First-principles data

PBE gives FeMnNi in Fmm2 (under uniaxial strain of +1% in the [100] direction) an atomic volume of 11 Å3/atom.
SevenNet-0+D3(BJ) (machine-learned potential) predicts that AlGdO3 in P3m1 has an atomic volume of 12 Å3/atom. Experiment gives AlGdO3 (Pnma) a volume of 10.38 Å³/atom (295 K, diffraction).